Calculated properties

GeSi4C4Sn (I-4), uniaxial strain ∥ [001]: +1.5%
functional: DFT (r2SCAN)
remark: without LO-TO splitting
maximum zone-center phonon frequency (no LO-TO splitting): 757 cm⁻¹

AgCuGa2Te3S (Cm), (001) biaxial strain, ε = +1.5%
functional: DFT-PBEsol
atomic volume: 26.1 Å3/atom

Hf2InN (R-3m)
functional: DFT (r2SCAN)
atomic volume: 16.8 Å3/atom

PdB (Cmcm)
functional: r2SCAN+rVV10+SOC
atomic volume: 10.3 Å3/atom

SrPb2O2I2 (C2/m), (001) biaxial strain, ε = +3%
functional: r2SCAN+rVV10
atomic volume: 29.1 Å3/atom

MgLaScCd (F-43m)
functional: SevenNet-0 (machine-learned potential)
modulus of rigidity (Hill average): 12.67 GPa
Hill-averaged Young's modulus: 35.01 GPa
second-order elastic constant C11: 57.65 GPa
second-order elastic constant C12: 44.80 GPa
second-order elastic constant C44: 19.92 GPa
Voigt-Reuss-Hill Poisson ratio ν_VRH: 0.381

In2Ga3BP6 (Pmm2)
functional: hybrid DFT (HSE06)
calculated direct band gap: 1.094 eV
directional harmonic mean hole mass ⟨1/mh*⟩⁻¹: 0.260 m0

HgCd3SeTe3 (R3m)
functional: CAM-B3LYP
calculated band-gap energy: 2.73 eV

SnGeSi2O8 (P2/m)
functional: hybrid DFT (HSE06)
calculated direct band gap: 4.577 eV

ZrSSe (P3m1), +2% biaxial strain in the (0001) plane
functional: PBEsol on HSE06 bands+SOC
electron mobility (directional average, 300 K): 19.58 cm²/(V s)
electron mobility (strain-plane average, 300 K): 25.30 cm²/(V s)
electron mobility perpendicular to the strained plane at 300 K: 8.136 cm²/(V s)
Tr(μh)/3 at T = 300 K: 34.02 cm²/(V s)
300 K average hole mobility in the plane of the applied strain: 20.39 cm²/(V s)
hole drift mobility perpendicular to the plane of strain (T = 300 K): 61.27 cm²/(V s)

V4AlZn5 (P1)
functional: PET-OMat-S (machine-learned potential)
remark: doubtful: the cell and its end members may not have kept one structure
formation energy referenced to the C2/m phases of V2Al3 and V2Zn3: 4.087 meV atom⁻¹

CaSn2Se3 (P-3m1)
functional: PET-MAD-S 1.6 (machine-learned potential)
modulus of rigidity (Hill average): 28.47 GPa
Hill-averaged Young's modulus: 72.12 GPa
second-order elastic constant C11: 85.33 GPa
second-order elastic constant C12: 27.94 GPa
second-order elastic constant C13: 39.71 GPa
second-order elastic constant C33: 78.64 GPa

LiMoOsGa (F-43m)
functional: DFT-PBEsol
lowest zone-centre optic mode frequency (negative when imaginary): 182.8 cm⁻¹

SbSeI (P63mc)
functional: r2SCAN+D3(BJ)
remark: without LO-TO splitting
maximum zone-center phonon frequency (no LO-TO splitting): 205 cm⁻¹
observed: SbSeI (Pnma): highest zone-centre phonon 206 cm⁻¹ (film, Raman scattering)

Pd3Se2 (R32)
functional: r2SCAN+SOC
average DOS within approximately ±0.4 eV of the Fermi level: 0.380 states/eV per atom

TaNbCo6Al4 (I4/mmm), ε_biax = -2.25% in the (001) plane, all other strains zero
functional: mBEEF
average DOS within approximately ±0.4 eV of the Fermi level: 0.438 states/eV per atom

Rb2LaBiS4 (P2/m)
functional: DFT (r2SCAN)
lattice constant a: 7.336 Å
lattice constant b: 4.244 Å
unit-cell edge length c: 8.055 Å
density: 4.497 g cm⁻³
average nearest-neighbor distance ⟨dNN⟩: 2.996 Å
angle between the a and c axes of the conventional cell: 107.7 deg

Zr2VC3 (Immm), using the Zr2TiC3 cell parameters
functional: MS-B86bl
calculated band-gap energy: 0.00 eV

Pd2CuAu (P4/mmm)
functional: hybrid DFT (HSE06)
remark: doubtful: it relaxed to a cell whose proportions differ from the given one's by over 8%
lowest zone-centre optic mode frequency (negative when imaginary): 109.9 cm⁻¹

CaMg5Bi4 (P-3m1)
functional: DFT-PBEsol
bulk modulus K: 39 GPa

Sn2Ge2Se2STe (Pm)
functional: r2SCAN+rVV10
directional harmonic mean hole mass ⟨1/mh*⟩⁻¹: 0.341 m0
highest Γ-point phonon frequency of the simulation cell: 279.2 cm⁻¹
formation energy referenced to the Pm phases of Sn2Ge2Se3Te and Sn2Ge2S3Te: -3.494 meV atom⁻¹

Ga3Al3TeSe2S3 (P31m), (0001) biaxial strain, ε = -1%
functional: rVV10
remark: without LO-TO splitting
maximum zone-center phonon frequency (no LO-TO splitting): 406 cm⁻¹

Cu2HgSnS4 (I-42m)
functional: hybrid DFT (HSE06)
E_f: -0.39 eV atom⁻¹

Ti3Ag (Pm-3n), (001) biaxial strain, ε = -3%
functional: PET-OMat-S (machine-learned potential)
remark: without LO-TO splitting
maximum zone-center phonon frequency (no LO-TO splitting): 307 cm⁻¹